V₂MnGeN (I4/mcm, tetragonal)
functional: r2SCAN meta-GGA
remark: doubtful: it includes the strain energy of another functional's geometry
formation energy: -0.63 eV per atom

Sc₆Pd₂Ga₃Sn (I4mm, tetragonal)
functional: DFT (PBEsol)
formation energy: -0.72 eV per atom

Zr₂VFe₃ (P6₃/mmc, hexagonal)
functional: DFT (PBEsol)
formation energy: -0.28 eV per atom

ordered In₀.₆Al₀.₄As (C2/m, monoclinic)
functional: HSE06 hybrid DFT
remark: doubtful: it includes the strain energy of another functional's geometry
formation energy: -0.15 eV per atom

Nb6Mo5Ti (Immm)
functional: MACE-MPA-0 (machine-learned potential)
formation energy: -0.10 eV per atom

TiTaMoIr (F-43m, cubic)
functional: BEEF-vdW
remark: doubtful: it includes the strain energy of another functional's geometry
formation energy: -0.57 eV per atom

cesium hydride (P6₃/mmc, hexagonal)
functional: DFT (PBEsol)
formation energy: -0.20 eV per atom
expt.: CsH (Fm-3m): formation enthalpy = -54.19 kJ/mol (powder, 298.15 K, National Bureau of Standards evaluation of thermochemical measurements)

YAgSe2 (P-3m1)
functional: HSE06 hybrid DFT
formation energy: -1.42 eV per atom

Zn₈S₆TeSe (Pm, monoclinic)
functional: DFT (PBEsol)
formation energy: -0.72 eV per atom

Hf₂Zr₂TiSe₁₀ (Cm, monoclinic)
functional: optPBE-vdW
remark: doubtful: it includes the strain energy of another functional's geometry
formation energy: -1.32 eV per atom

Zr₂Sn₃Se₁₀ (C2/m, monoclinic), freestanding sheet, 1 layer
functional: rVV10
formation energy: -0.58 eV per atom

K2LiHgF6 (Fm-3m)
functional: SevenNet-0 (machine-learned potential)
formation energy: -2.18 eV per atom